Calculated properties

- rhombohedral B2BaGa2S7 (R32, No. 155): DFT-PBEsol calculated band gap 1.80 eV
- triclinic C4H24Cl2N8NiO8S4 (P-1, No. 2): r2SCAN+rVV10 (remark: doubtful) mean electron effective mass 9.00 m_e
- NaSnAs (P63mc): DFT-HSE06 calculated smallest direct gap 0.968 eV; vs experiment: smallest direct gap = 0.76 eV (powder, diffuse reflectance)
- Ac2SeTeH2 (P-3m1): TASK calculated smallest direct gap 3.360 eV
- TiMnPdCd (Pmmm), +1.5% biaxial strain in the (010) plane: r2SCAN+SOC (remark: doubtful) density of states within about 0.2 eV of the Fermi level 0.684 states/eV per atom, largest spin moment on one atom 3.404 μB, largest orbital moment on one atom, in size 0.019 μB
- tetragonal NbO6Sr2Zr (I4/m, No. 87): DFT-r2SCAN formation energy -3.31 eV/atom
- orthorhombic B6Mn2Y (Immm, No. 71): DFT-r2SCAN volume 9.1 Å³/atom
- trigonal MoTa2W9 (P-3m1, No. 164), +0.8% biaxial strain in the (11-20) plane: DFT-r2SCAN volume 16.4 Å³/atom
- trigonal CoF6Ir (P3, No. 143): DFT-PBEsol (remark: doubtful) net magnetic moment 0.33 μB/atom
- Ba4ZrSn2RuO12 (R-3m): DFT-r2SCAN net magnetic moment 0.10 μB/atom
- orthorhombic AlCoGaY (Cmc2_1, No. 36): DFT-r2SCAN volume 17.4 Å³/atom
- orthorhombic BaO6PbTi2 (Amm2, No. 38), +2.4% uniaxial strain along [010], other dimensions held: HSE03 calculated smallest direct gap 3.694 eV
- Al3B3N3P2As (P1): PET-OMat-S (machine-learned potential) volume 12.1 Å³/atom
- C6H5IN2 (P-1): PET-MAD-S 1.6+D3(BJ) (machine-learned potential) (remark: without LO-TO splitting) highest zone-center phonon frequency 3210 cm-1
- monoclinic CoGe4Ir2 (C2/m, No. 12): DFT (LDA) density of states within about 0.2 eV of the Fermi level 0.480 states/eV per atom, spin polarisation near the Fermi level -11.48 %, largest spin moment on one atom 0.223 μB
- cubic CuMg2Ni (Fm-3m, No. 225): DFT-HSE06 calculated band gap 0.00 eV
- rhombohedral AgLuTe2 (R-3m, No. 166): DFT-HSE06 calculated band gap 1.49 eV
- hexagonal AlSc2 (P6_3/mmc, No. 194), +0.5% biaxial strain in the (10-10) plane: optB88-vdW density of states within about 0.2 eV of the Fermi level 1.373 states/eV per atom
- cubic CPuRu3 (Pm-3m, No. 221): DFT-HSE06 volume 14.0 Å³/atom
- monoclinic GeLi2Te3 (Cc, No. 9): WC (remark: doubtful: it includes the strain energy of another functional's geometry) formation energy -0.47 eV/atom
- tetragonal Pt3ReSc2Si4 (P-4m2, No. 115): WC calculated band gap 0.00 eV
- tetragonal AuBSe2 (I-42d, No. 122): DFT-PBEsol (remark: without LO-TO splitting) highest zone-center phonon frequency 557 cm-1
- LaY3Ag4O4 (I4mm), -1% biaxial strain in the (100) plane: optPBE-vdW density of states within about 0.4 eV of the Fermi level 0.215 states/eV per atom
- cubic AlCoMnTa (F-43m, No. 216), +0.8% biaxial strain in the (110) plane: DFT-r2SCAN energy relative to the unstrained cell 2.366 meV/atom, mean in-plane stress, positive in tension 3.638 GPa
- triclinic CaO7S2 (P-1, No. 2): DFT-PBEsol formation energy -1.92 eV/atom
- triclinic AlIn2Se3 (P1, No. 1), +3.6% uniaxial strain along [010]: HSE06+D3 calculated smallest direct gap 1.510 eV, energy relative to the unstrained cell 7.402 meV/atom, uniaxial stress, positive in tension 2.313 GPa
- wolframite-type MgO4W (P2/c, No. 13), -0.5% uniaxial strain along [010]: TM mean electron effective mass 2.07 m_e
- FePSe (P21/c), +0.75% uniaxial strain along [001]: DFT-HSE06 lattice constant a 5.654 Å, lattice constant b 5.675 Å, lattice constant c 5.765 Å, density 6.465 g/cm³, mean distance to the nearest neighbour 2.283 Å, shortest distance from P to its first shell of neighbours 2.288 Å; vs experiment: unstrained FePSe (arsenopyrite type, P21/c): density = 6.2 g/cm³ (298 K, X-ray density)
- triclinic Br4C4S3 (P-1, No. 2): r2SCAN+rVV10 volume 22.4 Å³/atom
- TaTiMoPd (P4mm): DFT-HSE06 calculated band gap 0.00 eV
- InAsS (C2/m), on the lattice of InSbS: r2SCAN+D3(BJ) bulk modulus 9 GPa
- tetragonal F6TiV (I4/mmm, No. 139), on the lattice of ZrVF6: DFT-PBEsol net magnetic moment 0.00 μB/atom